We ran PBE on α-cristobalite germanium oxide (P41212) and found that its energy relative to the P6222 structure is -59.17 meV/atom.
When hafnium dioxide (HfO2) (Pbca) is calculated with PBE, the computed band gap is 3.99 eV. In the lab, HfO2 (monoclinic, P21/c) shows a band gap of 5.8 eV.
We ran r²SCAN on B2 ZrRu (Pm-3m) and found that its density of states within about 0.2 eV of the Fermi level is 0.258 states/eV per atom and its mean Fermi velocity is 7.451 10⁵ m/s.
When Na3LiI4 (R-3m) is calculated with PBEsol, the mean electron mass is 0.27 electron masses.
When NbWCo6 (P-6m2) (+2.4% (0001) biaxial strain) is calculated with PBEsol, the strain normal to the (0001) plane is -1.478 %.
We ran PBE+D3(BJ) on Ga2TeSe (P-6m2) (at 3 GPa) and found that its volume is 25.1 Å³ per atom.
When HfZrNb2O8 (P-4m2) (+3% (001) biaxial strain) is calculated with PBE, the strain normal to the (001) plane is -1.246 %.
We ran LDA on CoCuIn (P3m1) and found that its volume is 13.2 Å³ per atom.
When ScAl3O6 (R-3) is calculated with PBEsol, the energy of formation is -3.22 eV per atom.
We ran AM05 on TiIn (Pm-3m) and found that its mean Fermi velocity is 2.286 10⁵ m/s.
When 2H-silicon (uniaxial [1-100] strain of -0.5%) is calculated with LDA (remark: without LO-TO splitting), the top optical phonon is 516 cm⁻¹. As measured, unstrained Si (4-layer polytype, P63/mmc) has a highest zone-centre phonon of 516 cm⁻¹ (powder, Raman at room temperature).
When Zn2SSe (F-43m) is calculated with PET-MAD-S 1.6 (machine-learned potential), the volume is 21.1 Å³ per atom.
When potassium niobium oxide (KNbO3) (Pm-3m) (+2% (001) biaxial strain) is calculated with PET-MAD-S 1.6+D3(BJ) (machine-learned potential), the volume is 13.1 Å³ per atom. When unstrained KNbO3 (P4mm) is measured, the volume is 12.98 Å³/atom (diffraction).
We ran HSE06 on Ba3ZrHf2O9 (Cmmm) and found that its computed smallest direct gap is 5.140 eV.
We ran CHGNet 0.3.0 (machine-learned potential) on γ-TiFeH2 (Cmmm) (-0.8% (001) biaxial strain) and found that its volume is 7.4 Å³ per atom. In experiments on unstrained TiFeH2 (P2/m), the volume is 7.78 Å³/atom (diffraction).
We ran r2SCAN+D3(BJ) on spinel ZnSc2O4 (-2% (001) biaxial strain) and found that its volume is 11.5 Å³ per atom.